Calculated properties

HSE06 gives rock salt NaCl (+1.5% (001) biaxial strain, out-of-plane dimension fixed) a calculated direct band gap of 6.479 eV. In experiments on unstrained NaCl (cubic, Fm-3m), the band gap is 8.8 eV.
GW (G0W0 from PBE) predicts that rock salt NaF has a calculated direct band gap of 10.66 eV. In experiments on NaF (Fm-3m), the band gap is 11.6 eV (NaCl structure).
SCAN gives B₃NP₂ [Imm2] a calculated direct band gap of 1.308 eV.
r2SCAN gives Ga₂AlNAs₂ [I4̄m2] a calculated direct band gap of 0.348 eV.
vdW-DF-C09 gives B₂NP [I4̄2d] (+1.5% (110) biaxial strain, out-of-plane dimension fixed) a calculated direct band gap of 2.305 eV.
HSE06 gives zinc-blende InAs [F-43m] (at 4.5 GPa) a calculated direct band gap of 0.625 eV. In the lab, InAs (zinc blende, F-43m) at ambient pressure shows a band gap of 0.42 eV.
PBEsol+SOC predicts that cooperite (PtS) ([001] axis strained uniaxially by +3%) (remark: doubtful: the gap is so narrow that the bands may be crossed or inverted) has a calculated direct band gap of 0.089 eV. As measured, unstrained PtS (P42/mmc) has an optical gap of 0.8 eV (298 K).
HSE06@PBE predicts that MgO [Fm3̄m] (under an applied pressure of 3 GPa) has a calculated direct band gap of 6.664 eV. As measured, MgO (Fm-3m) at ambient pressure has a band gap of 7.83 eV.
GW (G0W0 from PBE) predicts that AlSb [F4̄3m] ([110] axis strained uniaxially by +3%) has a calculated direct band gap of 2.084 eV. Experiment gives unstrained AlSb (zincblende, F-43m) a smallest direct gap of 2.22 eV.
HSE06@PBE gives Li₂ZrN₂ [P3̄m1] ([112̄0] axis strained uniaxially by -1%) a calculated direct band gap of 3.634 eV.
HSE06 gives rutile SnO₂ (under an applied pressure of 6 GPa) a calculated direct band gap of 2.981 eV. As measured, SnO2 (tetragonal, P42/mnm) at ambient pressure has a band gap of 3.54 eV (300 K).
HSE06@PBE predicts that BeZnS2 [P-4m2] has a calculated direct band gap of 4.208 eV.